Calculated properties

Q: What does r2SCAN meta-GGA give for rocksalt TiN in Fm-3m?
A: The cell parameter a is 4.232 Å.
When TiN (Fm-3m) is measured, a = 4.24 Å (rock salt, 300 K).

Task: estimate the revTPSS result for Heusler Ni2HfGa.
Answer: net magnetic moment μ 0.0 Bohr magnetons per atom

Q: What does r2SCAN0 give for K2Sn2S5 in C2/c?
A: The formation enthalpy is -0.9 eV/atom.

Q: What does BLYP give for α-KNO3?
A: The high-frequency relative permittivity is 2.02.